DFT results

PbSnO3 (space group Cmcm) by PBE+D3(BJ) => modulus of rigidity (Hill average) 46.72 GPa, E_Hill 120.2 GPa, VRH Poisson's ratio 0.286
MoTiN (space group Pmn21) by PET-OMAD-S (machine-learned potential) => modulus of rigidity (Hill average) 120.6 GPa, E_Hill 310.1 GPa
TaNbN2 (space group P-6) by PET-OMAD-S (machine-learned potential) => modulus of rigidity (Hill average) 161.5 GPa, E_Hill 407.6 GPa, C11 458.7 GPa, C12 210.2 GPa, C13 156.8 GPa, C33 612.9 GPa
cubic CsSnI3 (space group Pm-3m) by PBE+SOC => modulus of rigidity (Hill average) 7.16 GPa, E_Hill 18.57 GPa, C11 35.68 GPa, C12 5.01 GPa, C44 4.06 GPa, VRH Poisson's ratio 0.297
Mg2CdCaSe4 (space group Cm) by SevenNet-0 (machine-learned potential) => modulus of rigidity (Hill average) 12.93 GPa, E_Hill 35.13 GPa, VRH Poisson's ratio 0.358, longitudinal sound velocity vl (polycrystalline) 4.032 km s⁻¹, transverse sound velocity vt of the polycrystalline aggregate 1.894 km s⁻¹, θD from elastic constants 204.8 K
Sn9Si (space group R3m) by PET-OMAD-S (machine-learned potential) => modulus of rigidity (Hill average) 18.15 GPa, E_Hill 47.61 GPa, C11 68.72 GPa, C12 28.46 GPa, C13 27.61 GPa, C33 74.61 GPa
Pb2ZrSnO6 (space group R3m) by SevenNet-l3i5 (machine-learned potential) => modulus of rigidity (Hill average) 48.93 GPa, E_Hill 128.5 GPa, energy per atom referenced to the P4/mmm structure -40.22 meV/atom
Fe3Sn (space group Fm-3m) by MACE-MPA-0 (machine-learned potential) => modulus of rigidity (Hill average) 50.46 GPa, E_Hill 137.1 GPa, C11 191.0 GPa, C12 146.0 GPa, C44 85.91 GPa, VRH Poisson's ratio 0.358
Ge5Sn7 (space group P3m1) by r²SCAN (remark: doubtful) => modulus of rigidity (Hill average) 32.60 GPa, E_Hill 80.57 GPa, C11 97.81 GPa, C12 28.94 GPa, C13 21.04 GPa, C33 120.3 GPa
ScAlO3 (space group C2/m) by MACE-MPA-0+D3(BJ) (machine-learned potential) => modulus of rigidity (Hill average) 44.42 GPa, E_Hill 122.6 GPa; vs experiment: ScAlO3 (perovskite, Pnma): shear modulus = 140 GPa (isotropic aggregate value)
Mn2SeTe (space group P4/mmm) by MACE-MPA-0 (machine-learned potential) (remark: not the ground state) => modulus of rigidity (Hill average) 27.53 GPa, E_Hill 69.35 GPa, VRH Poisson's ratio 0.260, longitudinal sound velocity vl (polycrystalline) 3.776 km s⁻¹, transverse sound velocity vt of the polycrystalline aggregate 2.152 km s⁻¹, θD from elastic constants 253.8 K
HfZr2TiN4 (space group Pmm2) by SevenNet-l3i5 (machine-learned potential) => modulus of rigidity (Hill average) 126.9 GPa, E_Hill 325.8 GPa, VRH Poisson's ratio 0.283, longitudinal sound velocity vl (polycrystalline) 7.076 km s⁻¹, transverse sound velocity vt of the polycrystalline aggregate 3.890 km s⁻¹, θD from elastic constants 571.9 K
Zr2VCN2 (space group P-3m1) by SevenNet-0 (machine-learned potential) => modulus of rigidity (Hill average) 53.72 GPa, E_Hill 151.2 GPa, C11 344.2 GPa, C12 223.6 GPa, C13 229.8 GPa, C33 390.0 GPa
Ru2NiCu3 (space group P-3m1) by MACE-MPA-0 (machine-learned potential) => modulus of rigidity (Hill average) 70.05 GPa, E_Hill 186.9 GPa, C11 319.9 GPa, C12 157.8 GPa, C13 114.6 GPa, C33 285.4 GPa
Ga2AlN2P (space group P3m1) by PET-MAD-S 1.6 (machine-learned potential) => modulus of rigidity (Hill average) 72.04 GPa, E_Hill 185.2 GPa, C11 229.3 GPa, C12 90.30 GPa, C13 94.78 GPa, C33 282.2 GPa
Hg2SSe (space group P3m1) by PBEsol => modulus of rigidity (Hill average) 14.54 GPa, E_Hill 40.06 GPa, C11 75.16 GPa, C12 47.72 GPa, C13 39.64 GPa, C33 87.92 GPa
ZrNbCu2 (space group Amm2) by PET-OMat-S (machine-learned potential) => modulus of rigidity (Hill average) 16.07 GPa, E_Hill 46.24 GPa, VRH Poisson's ratio 0.439, longitudinal sound velocity vl (polycrystalline) 4.316 km s⁻¹, transverse sound velocity vt of the polycrystalline aggregate 1.424 km s⁻¹, θD from elastic constants 190.3 K
half-Heusler TiPdSn by PBEsol => modulus of rigidity (Hill average) 52.77 GPa, E_Hill 139.9 GPa, C11 188.7 GPa, C12 106.1 GPa, C44 62.16 GPa
Sc3SbSe3Te3 (space group Cm) by SevenNet-l3i5 (machine-learned potential) => modulus of rigidity (Hill average) 6.70 GPa, E_Hill 16.68 GPa, VRH Poisson's ratio 0.244, longitudinal sound velocity vl (polycrystalline) 2.050 km s⁻¹, transverse sound velocity vt of the polycrystalline aggregate 1.193 km s⁻¹, θD from elastic constants 125.6 K
sphalerite ZnSe by PBEsol => modulus of rigidity (Hill average) 28.73 GPa, E_Hill 75.25 GPa, C11 89.65 GPa, C12 54.07 GPa, C44 39.60 GPa; vs experiment: shear modulus = 28.9 GPa (polycrystal, ultrasonic pulse-echo overlap), Young's modulus = 67.2 GPa (polycrystal, 298 K, chemical vapour deposited), C11 = 80.96 GPa (single crystal), C12 = 50.2 GPa (cubic, single crystal, 298 K), C44 = 40.2 GPa (cubic)
Sc2InAlN4 (space group Cm) by PET-OMat-S (machine-learned potential) => modulus of rigidity (Hill average) 119.4 GPa, E_Hill 296.7 GPa
Ga2PAs (space group P3m1), on the lattice of In2PAs by PET-OMat-S+D3(BJ) (machine-learned potential) => modulus of rigidity (Hill average) 32.45 GPa, E_Hill 61.89 GPa, C11 63.77 GPa, C12 -0.59 GPa, C13 -7.13 GPa, C33 72.14 GPa
TiCo2Hg (space group Fm-3m) by PET-OMat-S (machine-learned potential) => modulus of rigidity (Hill average) 40.85 GPa, E_Hill 112.6 GPa, C11 187.0 GPa, C12 138.8 GPa, C44 58.10 GPa, VRH Poisson's ratio 0.379
MoRe2O9 (space group P4/mmm) by MACE-MPA-0 (machine-learned potential) => modulus of rigidity (Hill average) 111.3 GPa, E_Hill 283.1 GPa, C11 550.5 GPa, C12 39.38 GPa, C13 34.54 GPa, C33 546.6 GPa